At the PBEsol level, BiCuOS in P4/nmm, tetragonal shows a calculated lowest direct band-gap energy E$_{dir}$ of 0.629 eV. Experimentally, BiCuOS (P4/nmm) has a band gap of 1.07 eV (powder, infrared diffuse reflectance).